Calculated properties

r²SCAN gives CsAuS (space group No. 63) an isotropic shear modulus μ (Hill approximation) of 6.74 GPa, a VRH Young's modulus of 17.69 GPa, a Poisson's ratio (Voigt–Reuss–Hill average) of 0.311, a vL (polycrystal) of 2.045 km/s and a S-wave velocity of the polycrystalline material of 1.070 km/s.
PET-OMat-S (machine-learned potential) gives GaAl3BAs5 (space group R3m) an isotropic shear modulus μ (Hill approximation) of 42.27 GPa, a VRH Young's modulus of 105.8 GPa, an elastic constant C11 of 127.6 GPa, an elastic constant C12 of 42.87 GPa, an elastic constant C13 of 35.46 GPa and an elastic constant C33 of 156.9 GPa.
HSE gives NbAuAl (space group P63/mmc) a density of states within about 0.2 eV of the Fermi energy of 0.434 states/eV per atom.
HLE16 gives Mg2Ge2P3Bi (space group C2) a CBM effective mass of 0.15 m0.
GGA-PBEsol gives TiHf2B6 (space group No. 191) (at the lattice parameters of ScHf2B6) a phonon contribution to the basal-plane electrical resistivity at 300 K of 6.272 uOhm cm, a phonon-limited resistivity along the c axis at 300 K of 7.752 uOhm cm, an EPC constant λ of 0.124 and an electronic mean free path at T = 300 K of 36.28 nm.
r²SCAN gives MoN (space group No. 194) (at 6 GPa) a mean atomic volume of 10 A^3/atom. Experiment gives MoN (P63mc) at ambient pressure a volume of 10.01 Å³/atom (diffraction).
r2SCAN+SOC gives RhPd2In3 (space group No. 123) a mean atomic volume of 17 A^3/atom.
GGA-PBEsol gives Ga2TeSSe (space group Cc) a CBM effective mass of 0.57 m0.
WC predicts that HfCuGa5 (space group No. 123) has a density of states within about 0.2 eV of the Fermi energy of 0.339 states/eV per atom.
r²SCAN gives MnZrF6 (space group No. 225) (at the lattice parameters of MnTiF6) a net magnetic moment μ of 0.6 μB per atom.
r2SCAN+SOC gives FeIr5 (space group No. 65) (+2.4% axial strain in the [100] direction) a net magnetic moment μ of 0.0 μB per atom.
rSCAN predicts that BaPbSe2 (space group No. 123) has a formation energy from the elements of -1.5 eV/atom.
r²SCAN gives MgHg3SeTe3 (space group No. 160) (ε_biax = +1.6% in the (0001) plane) a mean atomic volume of 34 A^3/atom.
SG4 gives Sc2AgGa (space group No. 123) a bulk modulus of 89 GPa.
GGA-PBEsol gives MgZrTeO6 (space group P312) (+3% biaxial strain in the (11-20) plane, other dimensions held) a minimum optical phonon frequency ω_min at the Γ point (imaginary modes negative) of 67.81 cm^-1.
GGA-PBEsol predicts that BaCa2Mg (space group No. 123) (remark: without LO-TO splitting) has a highest Γ-point phonon frequency of 188 cm^-1.
vdW-DF2 gives SrPtGa3 (space group No. 107) a mean atomic volume of 23 A^3/atom.
HSE gives Zn5S4Te (space group R3m) (at 3 GPa) a minimum optical phonon frequency ω_min at the Γ point (imaginary modes negative) of 36.28 cm^-1.
r2SCAN+rVV10 predicts that BaCoPtP2 (space group No. 119) has a mean atomic volume of 19 A^3/atom.
HSE gives delta-HfN (sheared by +5.4% between the [110] and [001] axes) (remark: without LO-TO splitting) a highest Γ-point phonon frequency of 515 cm^-1.
GGA-PBEsol predicts that Nb5Mo3 (space group No. 123) (at 1.5 GPa) (remark: without LO-TO splitting) has a highest Γ-point phonon frequency of 258 cm^-1.
MACE-MPA-0 (machine-learned potential) gives BiInS3 (space group No. 148) a mean atomic volume of 25 A^3/atom.
TASK gives LuBS3 (space group C2/m) a directional harmonic mean hole mass ⟨1/mh*⟩⁻¹ of 0.770 m0.
HSE predicts that Zr2Ge (space group I4/mcm) has a density of states within about 0.4 eV of the Fermi energy of 0.342 states/eV per atom and a maximum zone-centre phonon frequency ω_max of the modelled cell of 258.9 cm^-1.